First-principles data

compound & space group & system & measured & theory & remark & calculated VBM–CBM gap [eV] \\
\hline
BiSb$_{3}$Se$_{3}$Te$_{3}$ & No. 6 & two-dimensional crystal, 2 layers & - & HSE06@PBE & - & 0.6 \\
C16 Zr2Ni & I4/mcm & - & band gap = 0 eV (a metal, no gap) & LDA & - & 0.0 \\
CdZn$_{2}$Te$_{3}$ & No. 156 & (11$\bar{2}$0) surface plane, 8.7 Å film & - & LDA & - & 1.6 \\
Ta$_{2}$O$_{5}$ & No. 65 & - & Ta2O5 (Amm2): band gap = 4.0 eV (powder, diffuse reflectance) & PBE0@PBE & - & 4.6 \\
HfZrS$_{3}$Se & No. 8 & - & - & PBE+D3(BJ) & - & 0.6 \\
beta-Ga$_{2}$O$_{3}$ & No. 12 & - & band gap = 4.9 eV (monoclinic) & HSE06@PBE & - & 4.1 \\
CdMgZn2S3Se & Cm & - & - & HSE & - & 2.9 \\
rocksalt AlAs & - & (001) surface plane, 8.0 Å film & bulk AlAs (zincblende, F-43m): band gap = 2.13 eV (300 K, indirect) & PBE+D3(BJ) & - & 0.0 \\
beta-Si3N4 & P63/m & (0001) surface, 4.4 Å film & bulk Si3N4 (amorphous): band gap = 5.0 eV (stoichiometric) & HSE06@PBE & - & 2.7 \\
Bi$_{2}$Te$_{2}$S & No. 160 & - & Bi2Te2S (R-3m): band gap = 0.22 eV (polycrystal, from the Seebeck coefficient against temperature) & LDA & - & 0.4 \\
YInScAlN$_{4}$ & No. 10 & - & - & revPBE & - & 1.5 \\
akimotoite (MgSiO$_{3}$) & - & (0001) surface plane, 13.7 Å film & bulk MgSiO3 (enstatite, Pbca): band gap = 8.8 eV (300 K, normal-incidence specular reflectance) & HSE06@PBE & - & 5.6 \\
Pb3S2Se & I4/mmm & - & - & HSE & - & 0.7 \\
BP & No. 194 & two-dimensional crystal, 3 layers & bulk BP (F-43m): band gap = 2.0 eV (298 K) & vdW-DF-C09 & doubtful: the gap is so narrow that the bands may be crossed or inverted & 0.0 \\
CuInSSe & No. 156 & (11$\bar{2}$0) surface plane, 8.0 Å film & bulk CuInSSe (I-42d): band gap = 1.25 eV (powder, diffuse reflectance) & MS2 & - & 0.7 \\
In3Ga2P2As3 & R3m & - & - & r²SCAN & - & 0.5 \\
Sn$_{2}$Pt$_{2}$S$_{3}$Se$_{5}$ & No. 6 & - & - & HSE06@PBE & - & 0.9 \\
TiO$_{2}$ & No. 180 & (10$\bar{1}$1) surface plane, 3.9 Å film & bulk TiO2 (phase not stated): band gap = 3.1 eV (298 K) & LAK & - & 3.1 \\
InGa$_{5}$Te$_{6}$ & No. 8 & two-dimensional crystal, 2 layers & - & HSE & - & 1.8 \\
SrCu$_{2}$Ge$_{2}$ & No. 139 & - & - & PBE+D3(BJ) & - & 0.0 \\
InGaS$_{2}$Te & No. 44 & (010) surface plane, 7.5 Å film & - & GGA-PBEsol & - & 2.0 \\
PbSnO2 & P4mm & sheet, 3 layers & - & HSE06@PBE & - & 0.9 \\
HfNbO4 & I41/amd & - & - & r²SCAN & - & 0.0 \\
wurtzite AlN & No. 186 & - & band gap = 6.02 eV (298 K, direct) & HSE06@PBE & - & 5.7 \\
α-CdSO4 & Pmn21 & (100) surface, 9.9 Å film & - & HSE06@PBE & - & 4.6 \\
Bi$_{5}$SbSe$_{9}$ & - & two-dimensional crystal & - & HSE06+D3(BJ) & - & 1.3 \\
WGe & P213 & (001) surface, 5.0 Å film & - & r²SCAN & - & 0.0 \\
Fe$_{3}$Co & - & thin film exposing the (010) face, about 8 Å thick ({110} on the underlying cubic axes) & - & rVV10 & - & 0.0 \\
Pb2SSe & P4mm & (110) surface, 9.2 Å film & bulk PbS0.5Se0.5 (alloy, Fm-3m): band gap = 0.33 eV (300 K) & HSE06@PBE & - & 1.4 \\